Ba₂CaBi₂ in Cmc2₁ / r2SCAN / computed bandgap energy 1.25 eV
Na₃NbO₄ in Pmn2₁ / r2SCAN+U / computed bandgap energy 4.69 eV
Nb₂Te₉ in P-1 / r2SCAN+rVV10 / computed bandgap energy 0.54 eV
In₂O₃ in Pnma / HSE06 / computed bandgap energy 1.71 eV [measured: In2O3 (Ia-3): band gap = 2.8 eV (indirect)]
Ti₃GeO₈ in C222 / HSE06 / computed bandgap energy 4.05 eV
ScPaSe4 in R-3m / r2SCANh / computed bandgap energy 1.23 eV
SrGeTeO6 in P312 / HSE06 / computed bandgap energy 5.13 eV
LaZnPO in P4/nmm / HSE06 / computed bandgap energy 1.44 eV [measured: band gap = 1.5 eV (approximate)]
AlSnF₅ in Immm / DD-RSH-CAM with spin-orbit coupling / computed bandgap energy 7.03 eV
monoclinic ZnSiO₃ pyroxene / DD-r2SCANH with spin-orbit coupling / computed bandgap energy 7.43 eV
MgAl in P4/mmm / r2SCAN / computed bandgap energy 0.00 eV [measured: MgAl (phase not stated): band gap = 0 eV (metallic, no gap)]
Li₂SnTeO₆ in Pnn2 / HSE06 / computed bandgap energy 4.32 eV [measured: band gap = 4.0 eV]
Ac(CN₂)Cl in P2₁/m / HSE06 / computed bandgap energy 5.06 eV
SrCa₃O₄ in Cmmm / r2SCAN / computed bandgap energy 3.97 eV
BiCdS2Cl in Pnma / HSE06 / computed bandgap energy 2.82 eV
eitelite Na₂Mg(CO₃)₂ / HSE06 / computed bandgap energy 6.61 eV